Calculations on the Y-Sc-Ni compound YSc2Ni3 (P4/mmm) with r2SCAN meta-GGA yield an atomic volume of 17 Å3/atom.

Calculations on the gold indium silicide Au2InSi3 (P-4m2) with DFT-LDA yield an atomic volume of 19 Å3/atom.

Calculations on Hg6S5Se (Pmm2) with PET-MAD-S 1.6 (machine-learned potential) yield an incompressibility of 52 GPa.

Calculations on Ga2SeTe2 (Imm2) (+3% biaxial strain in the (001) plane) with DFT (PBEsol) (remark: doubtful) yield a mean high-frequency relative permittivity of 10.40 and a zero-frequency electronic refractive index (directional average) of 3.225.

With DFT (PBEsol), we obtain for chalcopyrite zinc silicon nitride (+1.2% biaxial strain in the (001) plane) a softest optical mode frequency at q = 0 (negative if unstable) of 178.3 cm-1, a mean high-frequency relative permittivity of 5.253, a κl,avg (300 K) of 47.05 W/m·K, a κL perpendicular to c at 300 K of 46.09 W/m·K, a κL along the c axis at 300 K of 48.97 W/m·K and a directionally averaged lattice thermal conductivity at 300 K without isotope scattering of 49.16 W/m·K.

With r2SCAN meta-GGA, we obtain for Pb2Si5C (Cmm2) (on the lattice of Sn2Si5C) a ⟨dNN⟩ of 2.200 Å and a ⟨d⟩ from the Pb site to its 4 NNs of 2.523 Å.

Calculations on LiZnCl3 (Cmc21) with rVV10 yield an atomic volume of 22 Å3/atom.

Calculations on Y2B2O4SeS (Cm) with HSE06 hybrid DFT yield a calculated band gap Eg of 3.5 eV.

Calculations on the gold cadmium indium sulfide AuCd2InS4 (I-42m) with rev-vdW-DF2 yield an atomic volume of 25 Å3/atom.

With HSE06 hybrid DFT, we obtain for the lanthanum tin phosphide LaSn3P4 (Pm-3m) a calculated band gap Eg of 0.0 eV.

With DFT (PBEsol), we obtain for the titanium niobium aluminum carbide Ti3Nb3Al2C4 (P3m1) an incompressibility of 192 GPa.

Calculations on BaSr3Co2Pd2N2 (Fmmm) with PBEsol+DMFT yield a largest local d moment surviving at long times in the paramagnet of 1.582 Bohr magnetons and a largest instantaneous d-electron local moment of 1.960 Bohr magnetons.

Calculations on SnGe4Se4Te (R3m) (+1.5% biaxial strain in the (0001) plane) with DFT (PBEsol) yield an atomic volume of 24 Å3/atom.

Calculations on Rb4SiCN4 (C2/m) (on the lattice of K4SiCN4) with PBEsol+D3(BJ) yield a calculated Eg (direct) of 1.411 eV.

When NaSbSe2 (Fm-3m) is measured, the band gap is 1.3 eV (298 K, approximate). With HSE06 hybrid DFT, we obtain for NaSbSe2 (R-3m) a calculated band gap Eg of 1.1 eV.

With PBEsol+D3(BJ), we obtain for Mg3CdSTe3 (R3m) a ΔEf of -0.8 eV per atom.

With DFT-LDA, we obtain for the Ti-Ag-Cu compound TiAgCu4 (F-43m) an electronic density of states near the Fermi level (within about 0.2 eV) of 0.694 states/eV per atom.

With r2SCAN meta-GGA, we obtain for the Ba-Pd-Ga compound BaPd2Ga (R-3m) a ρλ along the c-axis of 50.51 10⁻¹⁶ Ω m².

With rVV10, we obtain for NaH2N (P-421m) (-0.5% biaxial strain in the (001) plane) a total energy per atom referenced to zero strain of 0.087 meV/atom and a mean biaxial stress (tension positive) of -0.286 GPa.

Calculations on Rb2Au2SeS3 (Amm2) with r2SCAN meta-GGA yield an atomic volume of 28 Å3/atom.

With HSE06 hybrid DFT, we obtain for the titanium nitride Ti6N (P-31m) (+0.5% biaxial strain in the (0001) plane) (remark: without LO-TO splitting) a highest-frequency Γ mode without LO–TO splitting of 556 cm-1.

With rigid-ion Morse (force field), we obtain for GeZrSnO6 (Cm) an incompressibility of 177 GPa.

Calculations on CsH2N (Cm) (+1% biaxial strain in the (100) plane) with DFT (PBEsol) yield a softest optical mode frequency at q = 0 (negative if unstable) of 42.51 cm-1, a mean high-frequency relative permittivity of 2.946 and a zero-frequency electronic refractive index (directional average) of 1.716.

Calculations on phosphorus (P2/m) (+1% uniaxial strain along [010]) with r2SCAN+D3(BJ) yield a d_max from P to its first coordination shell of 2.247 Å and a ⟨ε⊥⟩ of -0.401 %.

With r2SCAN meta-GGA, we obtain for AgZnAsSe4 (I-4) a volumetric mass density of 5.393 g/cc, a ⟨dNN⟩ of 2.418 Å, a unit-cell edge length a of 5.737 Å, a c of 10.55 Å and an average distance from the Se site to the atoms in its nearest-neighbour shell of 2.360 Å.

In the lab, SrZn5 (Pnma) shows a volume of 19.59 Å³/atom (diffraction). With r2SCAN meta-GGA, we obtain for the Sr-Zn compound SrZn5 (P6/mmm) an atomic volume of 18 Å3/atom.

With DFT (PBEsol), we obtain for the hafnium palladium silicide HfPdSi (C2/m) a ΔEf of -0.9 eV per atom.

With r2SCAN meta-GGA, we obtain for Cs6OS2 (P-3m1) a softest optical mode frequency at q = 0 (negative if unstable) of -29.00 cm-1, a mean high-frequency relative permittivity of 3.832, a zero-frequency electronic refractive index (directional average) of 1.958 and a linear birefringence (e-ray index minus o-ray index) of 0.011.

Calculations on the strontium calcium bismuth bromide SrCaBiBr (R3m) with DFT (PBEsol) yield a C13 of 16.75 GPa, a C33 of 28.30 GPa, a C44 of 12.49 GPa, a VRH Poisson's ratio of 0.302, a longitudinal sound velocity vl (polycrystalline) of 2.780 km s⁻¹ and a polycrystalline transverse sound velocity of 1.480 km s⁻¹.

Calculations on CrCu3TeSe3 (R3m) with HISS yield a total magnetic moment per atom of 0.1 μB per atom.

Calculations on SrMgZn2Ga2 (P-3m1) with optB88-vdW yield an electronic density of states near the Fermi level (within about 0.2 eV) of 0.390 states/eV per atom.

With MACE-MPA-0 (machine-learned potential), we obtain for CrCu3Te2Se2 (Cmm2) an incompressibility of 24 GPa.